trigonal AgSb(PO4)2 (space group P-3) by r2SCAN => calculated band gap 2.81 eV
orthorhombic Pu2SeS2 (space group Immm) by HSE06 => calculated band gap 1.96 eV
monoclinic rubidium copper nickel fluoride Rb2Cu2NiF6 (space group C2/m) by r2SCAN+U => calculated band gap 1.91 eV
orthorhombic Cu3TaS4 (copper tantalum sulfide) (space group Pmn2_1) by HSE06 => calculated band gap 1.82 eV [experiment: Cu3TaS4 (P-43m): band gap 2.83 eV (powder, optical spectroscopy)]
rhombohedral Y8GaP3Te4 (space group R-3m) by r2SCAN+rVV10 => calculated band gap 0.00 eV
tetragonal RbKGeI4 (space group I4mm) by r2SCAN+rVV10 => calculated band gap 0.94 eV
tetragonal barium aluminum fluoride Ba5Al3F19 (space group I4/m) by HSE06 => calculated band gap 9.27 eV
cubic K3SbTe3 (space group P2_13) by HSE06 => calculated band gap 2.40 eV
CaCu5-type LaCu5 (space group P6/mmm) by r2SCAN => calculated band gap 0.00 eV [experiment: band gap 0 eV (Haucke compound, a metal, no gap)]
trigonal thallium zinc chromium chloride TlZnCrCl6 (space group P312) by HSE06 => calculated band gap 3.35 eV
orthorhombic HfZr2Ir2PdAl3 (space group Amm2) by r2SCAN => calculated band gap 0.00 eV
AgMnSe2 (space group P-3m1) by HSE06 => calculated band gap 0.00 eV